| Compound | Space group | System | lab value | Method | Remark | Computed minimum direct band gap [eV] |
|---|---|---|---|---|---|---|
| ordered Ga0.75Al0.25N | P-43m, no. 215 | -1% (001) biaxial strain | Ga0.75Al0.25N (alloy, P63mc): band gap 3.95 eV (film, 106 nm, 300 K, spectroscopic ellipsometry) | PBE0@PBE | - | 4.362 |
| ordered Ge0.5Si2.5N4 | Pm, no. 6 | +0.5% (010) biaxial strain | - | DFT-LDA | - | 4.213 |
| yttrium gallium aluminum nitride (YGaAl2N4) | P-42m, no. 111 | - | - | HSE06@PBE | - | 3.797 |
| Sn2GeSi5 | P-42m | - | - | GGA-PBEsol | doubtful: the gap is so narrow that the bands may be crossed or inverted | 0.247 |
| thallium gallium phosphide (TlGa2P3) | I-4m2, no. 119 | - | - | r2SCAN+D3(BJ) | - | 1.019 |
| ordered Ga0.875Al0.125N | Cm, no. 8 | -1.5% uniaxial deformation along [010] | - | HSE06@PBE | - | 3.196 |
| ordered LiIn0.5Al0.5Te2 | I-4, no. 82 | - | - | PBE0@PBE | - | 3.316 |
| gallium aluminum nitride (GaAl2N3) | P3m1, no. 156 | +2% uniaxial deformation along [0001] | GaAl2N3 (alloy, P63mc): band gap 4.87 eV (film, optical transmittance and reflectance) | PBE+D3 | - | 2.789 |
| ordered GaP0.5Sb0.5 | P-4m2, no. 115 | - | - | r2SCAN+D4 | - | 0.617 |
| beta-quartz GeO2 | P6222, no. 180 | - | GeO2 (rutile, P42/mnm): band gap 4.68 eV | HSE06@PBE | - | 5.254 |
| ordered Sn0.5Si0.5O2 | Pmn21, no. 31 | - | - | HSE06@PBE | - | 3.968 |
| rutile HfO2 | - | +2.4% (001) biaxial strain | unstrained HfO2 (phase not stated): smallest direct gap 5.9 eV | HSE06@PBE | - | 5.590 |
| cadmium iodide (CdI2) | - | isolated sheet | - | PBE0@PBE | - | 4.392 |
| GeS | - | sheet, +1.5% biaxial strain in its plane | - | HSE06@PBE | - | 2.755 |
| gallium sulfide (GaS) | P-6m2, no. 187 | - | GaS (phase not stated): smallest direct gap 3.05 eV (single crystal, 77 K) | GW (G0W0 from PBEsol) | - | 2.547 |
| ordered In0.5AlGa0.5Se3 | - | isolated sheet, both in-plane lattice constants changed by +3.6% | - | GGA-PBE | - | 0.599 |
| α-LiAlO2 | R-3m, no. 166 | (0001) biaxial strain, ε_∥ = +2.4%, ε_⊥ = 0 | - | GW (G0W0 from PBEsol) | - | 8.607 |
| ordered Ge0.125Si0.875 | P-43m, no. 215 | -2% uniaxial deformation along [111] | - | HSE06@PBE | - | 0.761 |
| B4N3P | Pmm2, no. 25 | +3.6% uniaxial deformation along [010], cell otherwise fixed | - | GFN1-xTB (tight binding) | - | 2.548 |
| AlBN2 | P3m1, no. 156 | - | - | GW (G0W0 from PBE) | - | 3.824 |
| cubic KNbO3 | - | in the unit cell of AgNbO3 | - | LAK | - | 2.785 |
| ordered In0.25Al0.75N | P3m1, no. 156 | external pressure of 8 GPa | - | PBE+D4 | - | 1.531 |
| Ge4SnSiN8 | R3m | +1% biaxial strain in the (0001) plane, other dimensions held | - | HSE06+D3(BJ) | - | 2.742 |
| rubidium nickel sulfide (Rb2Ni3S4) | Fmmm, no. 69 | - | - | AM05 | - | 0.903 |
| CdInS2Cl | P2/m | - | - | HSE | - | 1.813 |
| laurionite (HPbOCl) | - | [001], [010] shear strain component = +6.75% | - | DFT-LDA | - | 3.189 |
| ordered Ba0.5Ca0.5SnO3 | P4/mmm, no. 123 | - | - | mBJ | - | 3.370 |
| ordered Cd0.5Hg0.5S0.5Te0.5 | Pmm2, no. 25 | - | - | PBE0 | - | 1.222 |
| rock-salt SrO | Fm-3m | - | smallest direct gap 5.79 eV (at X, at an unstated temperature, by optical measurements, on a single crystal) | HSE06@PBE | - | 5.080 |
| ordered Hf0.5Zr0.5S1.5Se0.5 | P3m1, no. 156 | (0001) biaxial strain, ε_∥ = +3.6%, ε_⊥ = 0 | - | GGA-PBE | - | 1.308 |
| TaCl2I2 | Immm | +6.75% shear strain between [010] and [100] | - | r2SCAN+rVV10 | - | 1.358 |
| magnesium tin oxide (MgSnO2) | P4mm, no. 99 | - | - | HSE06@PBE | - | 2.473 |